{"compound": "EuZn2P2", "space_group": "P-3m1", "method": "PBE0", "V/N [Å3/atom]": 20.2}
{"compound": "BaTi₅O₁₁", "space_group": "P2₁/c, #14", "method": "LDA", "unit-cell parameter a [Å]": 7.438, "cell parameter along the b axis [Å]": 13.880, "c [Å]": 9.786, "angle β between lattice vectors a and c [deg]": 130.24}
{"compound": "rock-salt YbAs", "method": "RPBE", "formation energy [eV atom⁻¹]": -1.04, "measured": "formation enthalpy -61.8 kcal/mol (NaCl structure)"}
{"compound": "LaAgSb₂", "space_group": "P4/nmm, #129", "method": "r²SCAN0", "unit-cell parameter a [Å]": 4.377, "c [Å]": 11.125, "measured": "a = 4.39, c = 10.84 Å (tetragonal high-temperature phase)"}
{"compound": "EuCd₂P₂", "space_group": "P3̄m1, #164", "method": "r²SCANh", "formation energy [eV atom⁻¹]": -0.78}
{"compound": "Fe₂B₂O₅", "space_group": "P1̄, #2", "system": "based on the r²SCAN + U crystal structure", "method": "r²SCAN0", "calculated Eg^dir [eV]": 4.99, "measured": "band gap 3.6 eV (absorption edge from diffuse reflectance)"}
{"compound": "Li2SO4·H2O", "space_group": "P21", "system": "on the r2SCAN structure", "method": "QSGW", "calculated Eg^dir [eV]": 11.52}
{"compound": "KAsSe₂", "space_group": "Cc, #9", "method": "r²SCANh", "V/N [Å3/atom]": 32.0, "measured": "KAsSe2 (P1): volume 30.79 Å³/atom (diffraction)"}
{"compound": "haydeeite (Cu₃Mg(OH)₆Cl₂)", "method": "r²SCAN+D3", "formation energy [eV atom⁻¹]": -1.21}
{"compound": "wurtzite CuH", "method": "r²SCAN+D3", "unit-cell parameter a [Å]": 2.807, "c [Å]": 4.502, "measured": "a = 2.89, c = 4.61 Å (wurtzite, X-ray and neutron diffraction)"}
{"compound": "helvine (Be₃Mn₄Si₃O₁₂S)", "method": "RPBE", "spin moment of manganese [Bohr magnetons]": 4.01}
{"compound": "theta-CuAl₂", "method": "rev-vdW-DF2", "V/N [Å3/atom]": 14.8, "measured": "volume 14.96 Å³/atom (diffraction)"}